Computed values

According to PBE, a carbon-on-nitrogen substitution (next to 2 Ge and 1 Si) in Ge3Si3N8 in R3, No. 146 (1 in 16) has a cell spin magnetic moment of 1 Bohr magnetons and a highest spin moment of any atom of 0.235 Bohr magnetons.
At the r2SCAN level, corundum-type Ti2O3 in R-3c (remark: doubtful) shows a DOS within ~0.2 eV of EF of 0.274 states/eV per atom.
Experimentally, CrSb (P63/mmc) has a formation enthalpy of -5.999 kJ/mol, or -0.03109 eV/atom (powder, 298 K, high-temperature direct synthesis calorimetry). According to PBE, NiAs-type CrSb has a formation energy of 0.12 eV/atom.
At the r2SCAN level, MgZnCd2O4 in Cmc21 shows a CBM effective mass of 0.20 m₀.